Calculated properties

With r²SCAN+rVV10, we obtain for GaS [C2/m] (remark: without LO-TO splitting) a highest zone-center phonon of 363 cm-1. Measurements on GaS (layered hexagonal, P63/mmc) find a highest zone-centre phonon of 359 cm⁻¹ (Raman spectroscopy).